Calculated properties

1. B4 Ca1 F2 O6 in P-1, #2, (0 0 1) surface: r2SCAN+rVV10 E_vac − E_VBM 7.72 eV
2. Hf1 Mo2 Nb6 in C2/m, #12, (4 0 -1) surface: r2SCAN meta-GGA surface energy per unit area 2.48 J/m2
3. Al2 Be1 N4 Si1 in I-42m, #121, (1 0 2) surface: r2SCAN meta-GGA E_vac − E_VBM 5.33 eV
4. FePd5 in Cmmm: OFR2 formation enthalpy -0.09 eV per atom
5. Li1 O2 Sc1 in I4_1/amd, #141: AFQMC on cohesion (with the RPA's size correction) E_coh (AFQMC) 6.03 eV per atom, relative correlation contribution to the cohesive energy 31 %
6. Au1 Ru1 Sc2 in Fm-3m, #225: r2SCAN meta-GGA shear modulus of elasticity 33 GPa, E-modulus 90 GPa
7. Co3 Fe2 Th1 in Cmmm, #65: r2SCAN meta-GGA magnetization M 1.49 μB per atom
8. beta-MnO2 in P42/mnm: the RPA on the volume (on r2SCAN's orbitals) volume in the random-phase approximation 9.31 Å³/atom [experimental value: volume = 9.25 Å³/atom (diffraction)]
9. pyrochlore In2Ir2O7: r2SCAN+DMFT at 600 K, paramagnetic instantaneous on-site magnetic moment m_inst (DMFT) 1.391 Bohr magnetons, Eg (DMFT, paramagnetic) 0.0 eV
10. F2 K1 Li1 in C2/c, #15: the RPA on the volume (on r2SCAN's orbitals) volume in the random-phase approximation 14.07 Å³/atom
11. beta-PbF2, temperature: 300, carriers: electrons, doping: 19: r2SCAN's bands with HSE06's correction to the gap (with spin-orbit coupling) calculated Eg (with SOC) 5.32 eV [experimental value: band gap = 5.0 eV (cubic)]
12. greenockite (CdS), (10-10) surface: r2SCAN+rVV10 E_vac − E_VBM 6.21 eV [experimental value: CdS (P63mc): ionisation energy = 7.26 eV (photoemission)]
13. Mg2 O4 Zr1 in P4_322, #95: r2SCAN meta-GGA shear modulus of elasticity 73 GPa, E-modulus 188 GPa
14. As2 Se2 Te1 in P2_1/c, #14: r2SCAN+rVV10 D_calc 5.23 g/cm³, formation energy ΔEcp relative to the most competing phases -2 meV atom⁻¹, cohesive energy 2.90 eV per atom
15. Rb2 S3 in Cmc2_1, #36: GW (G₀W₀@r2SCAN) calculated electronic band gap 3.38 eV
16. Li4Fe3GaO8 in R-3m: r2SCAN meta-GGA D_calc 4.53 g/cm³, cohesive energy 4.81 eV per atom
17. In1 K1 O2 in R-3m, #166: r2SCAN meta-GGA D_calc 5.33 g/cm³, formation energy ΔEcp relative to the most competing phases -117 meV atom⁻¹, cohesive energy 4.05 eV per atom
18. In3 O6 V1 in R3, #146: r2SCAN+U largest atomic magnetic moment 1.56 Bohr magnetons, μ_0M_s 0.00 T, energy by which FM order is favored over the best competing order -2 meV per magnetic atom
19. antiperovskite Co3ZnN: r2SCAN meta-GGA formation enthalpy -0.05 eV per atom
20. brownmillerite-type Ca2Al2O5: r2SCAN+rVV10 magnetization M 0.00 μB per atom
21. Ba3 O7 V2 in I4/mmm, #139: r2SCAN meta-GGA (remark: the magnetic order is undecided) largest atomic magnetic moment 0.83 Bohr magnetons, μ_0M_s 0.14 T, energy by which FM order is favored over the best competing order 0.0 meV per magnetic atom
22. CaCu5-type ThNi5: r2SCAN meta-GGA largest atomic magnetic moment 0.40 Bohr magnetons, μ_0M_s 0.19 T, magnitude of the spin polarization at the Fermi level 49 %, energy by which FM order is favored over the best competing order 16 meV per magnetic atom
23. Ba1 P3 in C2/m, #12: r2SCAN meta-GGA magnetization M 0.00 μB per atom
24. Ag3 Rb1 Te2 in C2/m, #12: the RPA on the volume (on r2SCAN's orbitals) volume in the random-phase approximation 28.06 Å³/atom [experimental value: volume = 28.47 Å³/atom (diffraction)]